Formula	Space group	Case	Method	Remark	Result	experimental value
CsLaZr₂O₆	#38	-	SevenNet-l3i5 (machine-learned potential)	-	mean atomic volume 15.2 Å³ per atom	-
ordered W₀.₂₅Mo₀.₇₅S₂	#187	uniaxially strained by -0.75% along [11-20]	DFT (LDA)	doubtful	effective mass of electrons 0.57 m_e	-
GeBiSbTe₄	#166	uniaxially strained by -1% along [1-100]	rVV10	-	effective mass of electrons 0.10 m_e	-
ordered Sn₀.₇₅Si₀.₇₅Ge₀.₅C	#156	uniaxially strained by +1% along [1-100]	rev-vdW-DF2	-	unit-cell parameter a 3.375 angstrom; lattice parameter c 20.71 angstrom; mass density 5.186 g/cm3; mean nearest-neighbor separation 2.086 angstrom; d_min(C–first shell) 1.795 angstrom; maximum distance from C to its first-shell neighbors 2.102 angstrom	-
In₂AlBi₃	#156	-	DFT-PBE	-	elastic modulus C44 14.22 GPa	-
yttrium orthoniobate	#14	(100) plane strained biaxially by -1.5%, remaining dimensions unchanged	DFT (LDA)	-	strain energy E_s 7.433 meV atom⁻¹; mean biaxial stress (tension positive) -6.105 GPa	-
ordered Ca₄Zn₀.₅Cd₀.₅O₅	#166	-	DFT-PBE	-	theoretical E_g 2.60 eV	-
Fe₂Co₃Pt₃	#99	uniaxially strained by -0.5% along [100]	DFT (LDA)	-	theoretical E_g 0.00 eV	-
double perovskite La₂CrFeO₆	#148	uniaxially strained by -3% along [0001]	MACE-MPA-0 (machine-learned potential)	not the ground state	strain energy E_s 7.075 meV atom⁻¹; longitudinal stress in uniaxial tension (+) or compression (−) -6.003 GPa	-
NaInBr4	P3m1	-	DFT (LDA)	-	elastic modulus C44 14.30 GPa	-
TiTa₂Si₆	#21	-	DFT-PBEsol	-	mean atomic volume 14.2 Å³ per atom	-
TiSiO4	P-6m2	-	DFT (LDA)	doubtful	hole conductivity effective mass (directional harmonic mean) 1.667 m_e	-
TiZr₂N₃	#164	-	DFT-PBEsol	-	mean atomic volume 11.0 Å³ per atom	-
LaBiAl₂O₆	#121	-	SevenNet-l3i5 (machine-learned potential)	-	mean atomic volume 11.1 Å³ per atom	-
Ru₄BiP	#99	-	PET-OMat-S (machine-learned potential)	-	lowest optical phonon frequency at Γ (imaginary shown as negative) 61.19 cm⁻¹	-
indium monoiodide	-	sheet	DFT-PBE	-	E_vac − E_CBM 2.65 eV	-
rock-salt titanium(IV) carbide	-	under 5 GPa	DFT-PBEsol	-	density of electronic states g(E) within roughly 0.2 eV on either side of the Fermi level 0.148 states/eV per atom; direction-averaged ω_p 3.596 eV; orientationally averaged ρλ figure of merit 23.80 10⁻¹⁶ Ω m²	-
Pb2AlNbO6	P4/mmm	-	HSE06@PBE	-	theoretical E_g 2.37 eV	-
SbIn3O6	R3	-	DFT-PBEsol	-	mean atomic volume 13.3 Å³ per atom	-
hexagonal CdH₂O₂	-	-	r²SCAN+rVV10	-	mean atomic volume 9.7 Å³ per atom	CdH2O2 (Cm): volume 9.85 Å³/atom (diffraction)
L10 NiFe	-	-	DFT-PBEsol	-	mean atomic volume 10.8 Å³ per atom	volume 11.49 Å³/atom (diffraction)
Pb₆SSe₂Te₃	#12	biaxial ε_∥ = +1.2%, (001) plane	PET-OMAD-S (machine-learned potential)	-	mean atomic volume 30.6 Å³ per atom	-
ordered Y₃Sc₀.₅Al₀.₅N₄	#12	-	PET-OMAD-S (machine-learned potential)	without LO-TO splitting	highest phonon wavenumber at q = 0 (without LO–TO splitting) 605 cm⁻¹	-
2H-WSSe	P63mc	+1% biaxial strain in the (0001) plane	PET-OMAD-S+D3(BJ) (machine-learned potential)	-	mean atomic volume 17.9 Å³ per atom	-